DFT results

Task: estimate the PET-OMat-S (machine-learned potential) result for Ta₂WC₃ in Cmcm, #63.
Answer: bulk modulus 324 GPa

Q: What does PET-OMat-S (machine-learned potential) give for Sn2PbSeTe2 in P21/m?
A: The volume is 31.9 Å³ per atom.

Q: What does Stillinger-Weber (force field) give for Zn₄SSe₂Te in Pm, #6?
A: The volume is 23.6 Å³ per atom.

Q: What does PBE give for wurtzite cadmium telluride in P6₃mc, #186 (ε_biax = -3% in the (0001) plane)?
A: The lattice constant a is 4.535 Å, the lattice constant c is 7.838 Å, the density is 5.709 g/cm³, the mean distance to the nearest neighbour is 2.827 Å, the shortest distance from Te to its first shell of neighbours is 2.827 Å and the longest distance from Te to its first shell of neighbours is 2.854 Å.
As measured, unstrained CdTe (P63mc) has a = 4.57, c = 7.47 Å. As measured, unstrained CdTe (wurtzite, P63mc) has a density of 5.9 g/cm³ (300 K).

Q: What does EAM (force field) give for PtPdAu₂ in P2/m, #10 (uniaxial strain ε = -1.5% along [100])?
A: The energy relative to the unstrained cell is 1.076 meV/atom and the uniaxial stress, positive in tension is -1.472 GPa.

Q: What does PBEsol give for NbFeCo₃Cu₃ in P-4m2, #115?
A: The density of states within about 0.2 eV of the Fermi level is 0.598 states/eV per atom, the spin polarisation near the Fermi level is -64.37 % and the largest spin moment on one atom is 2.817 μB.

Q: What does PBEsol give for Ba2ZrNbO6 in P4/mmm (-2.4% biaxial strain in the (100) plane)?
A: The lattice constant c is 8.068 Å, the density is 6.777 g/cm³, the mean distance to the nearest neighbour is 2.181 Å, the shortest distance from Zr to its first shell of neighbours is 2.013 Å, the longest distance from Zr to its first shell of neighbours is 2.093 Å and the strain normal to the (100) plane is 1.463 %.

Task: estimate the PBEsol result for TiV₃O₈ in Cm, #8 (ε_biax = -1.2% in the (001) plane).
Answer: density of states within about 0.4 eV of the Fermi level 0.419 states/eV per atom, spin polarisation near the Fermi level 83.95 %, largest spin moment on one atom 1.047 μB, energy relative to the unstrained cell 3.760 meV/atom and mean in-plane stress, positive in tension -4.153 GPa